{"compound": "NaAg4Br5", "space_group": "I4/mmm", "system": "+1.6% biaxial strain in the (001) plane, other dimensions held", "method": "GGA-PBEsol", "E_strain [meV atom⁻¹]": 3.385, "mean biaxial stress (tension positive) [GPa]": 1.382}
{"compound": "rhombohedral SrMg₂TeO₆", "space_group": "R3̄, #148", "system": "under 10 GPa pressure", "method": "optB88-vdW", "calculated minimum direct band gap [eV]": 3.980}
{"compound": "rhombohedral Y₂SiS", "space_group": "R3̄m, #166", "method": "WC", "DOS near E_F (about ±0.2 eV) [states/eV per atom]": 0.320, "mean Fermi speed [10⁵ m/s]": 4.341}
{"compound": "L12 PtNi₃", "method": "HSEsol", "remark": "doubtful: the run may have ended in a false, metastable or unconverged electronic or spin state", "DOS near E_F (about ±0.2 eV) [states/eV per atom]": 0.651, "spin polarization around the Fermi energy [%]": -68.94, "maximum site-projected spin moment [μ_B]": 1.040}
{"compound": "orthorhombic SrSnO₂", "space_group": "Pmmn, #59", "method": "r2SCAN+rVV10", "calculated minimum direct band gap [eV]": 1.395}
{"compound": "orthorhombic ordered Ta₀.₅Nb₀.₅P", "space_group": "Pmm2, #25", "system": "under biaxial strain of -1.5% in the (010) plane", "method": "PET-OMat-S (machine-learned potential)", "E_strain [meV atom⁻¹]": 6.993, "mean biaxial stress (tension positive) [GPa]": -4.697}
{"compound": "monoclinic CdPb₂SnTe₄", "space_group": "P2/m, #10", "method": "GGA-PBEsol", "remark": "without LO-TO splitting", "highest optical phonon frequency at Γ [cm^-1]": 112}
{"compound": "orthorhombic BaZnO₂", "space_group": "Cmcm, #63", "system": "under biaxial strain of +3% in the (010) plane", "method": "GGA-PBEsol", "V/N [A^3/atom]": 15.8, "experiment": "unstrained BaZnO2 (P3121): volume 17.00 Å³/atom (diffraction)"}